| Formula | Space group | experimental value | Method | Isotropic shear modulus [GPa] | Isotropic Young's modulus [GPa] | Isotropic Poisson's ratio | Elastic constant C11 [GPa] | Elastic constant C12 [GPa] | Elastic constant C13 [GPa] |
|---|---|---|---|---|---|---|---|---|---|
| B1 FRb | - | shear modulus = 13 GPa (rocksalt), Young's modulus = 33.35 GPa (NaCl structure, polycrystal, 298 K, Voigt-Reuss-Hill average of single-crystal constants, from single-crystal elastic constants), Poisson's ratio = 0.299 (NaCl structure, polycrystal, 298 K, Voigt-Reuss-Hill average of single-crystal constants, from single-crystal elastic constants), C11 = 55.2 GPa (NaCl type, single crystal, 298 K), C12 = 12.5 GPa (rock salt, single crystal) | vdW-DF3-opt2 | 15.2 | 39.1 | 0.288 | 68.4 | 12.0 | 12.0 |
| fcc Pd | - | shear modulus = 43 GPa (polycrystal), Young's modulus = 113 GPa (polycrystal, 291 K, cast, static or longitudinal vibrations), Poisson's ratio = 0.39 (fcc, 298 K, annealed), C11 = 234.1 GPa (0 K, low-temperature limit), C12 = 176 GPa (cubic, single crystal, 298 K, adiabatic) | LAK | 38.6 | 105 | 0.363 | 162 | 112 | 112 |
| rock-salt EuO | - | C11 = 192 GPa (single crystal, 78 K, ultrasonic velocities), C12 = 42.5 GPa (78 K) | revPBE | 58.4 | 143 | 0.228 | 174 | 44.5 | 44.5 |
| YAB (YAl3(BO3)4) | R32 | C11 = 404.7 GPa (295 K, ultrasonic pulse-echo), C12 = 211.4 GPa (295 K, ultrasonic pulse-echo), C13 = 97.5 GPa (295 K, ultrasonic pulse-echo) | rev-vdW-DF2 | 81.1 | 213 | 0.316 | 388 | 204 | 93.8 |
| Ag | Fm-3m, cubic | shear modulus = 29 GPa (polycrystal, cast block, average over directions, torsion), Young's modulus = 79 GPa (fcc), Poisson's ratio = 0.38 (fcc), C11 = 124 GPa (fcc, 298 K), C12 = 93.4 GPa (single crystal, 293 K) | optB86b-vdW | 31.5 | 86.0 | 0.366 | 129 | 95.9 | 95.9 |
| naquite (FeSi) | - | shear modulus = 116.5 GPa (ultrasonic interferometry with synchrotron X-rays), Young's modulus = 310 GPa, C11 = 346.3 GPa (single crystal, 6.5 K, ultrasonic pulse-echo), C12 = 105.8 GPa (single crystal, 6.5 K, ultrasonic pulse-echo) | BEEF-vdW | 145 | 356 | 0.228 | 392 | 132 | 132 |
| alpha-Zr | P6_3/mmc, hexagonal | shear modulus = 36.2 GPa (hcp, commercially pure (unalloyed reactor grade and grade 702)), Young's modulus = 96.5 GPa (298 K), Poisson's ratio = 0.33 (298 K, crystal bar), C11 = 143.68 GPa (hcp, single crystal, 298 K), C12 = 74 GPa (single crystal), C13 = 65.3 GPa (single crystal, ultrasonic) | GGA-PBE | 34.7 | 92.7 | 0.335 | 145 | 62.6 | 66.3 |
| scheelite-type PbWO4 | I41/a | - | r2SCANh | 27.0 | 72.5 | 0.343 | 116 | 72.1 | 54.9 |
| rock-salt BrLi | Fm-3m, cubic | shear modulus = 15.02 GPa (NaCl structure, polycrystal, 298 K, Voigt-Reuss-Hill average of single-crystal constants, from single-crystal elastic constants), Young's modulus = 37.67 GPa (NaCl structure, polycrystal, 298 K, Voigt-Reuss-Hill average of single-crystal constants, from single-crystal elastic constants), Poisson's ratio = 0.256 (298 K, isotropic value quoted from compiled elastic data), C11 = 39.4 GPa (rocksalt), C12 = 18.8 GPa (single crystal, 298 K) | r2SCAN+D3 | 20.8 | 50.7 | 0.220 | 54.7 | 17.9 | 17.9 |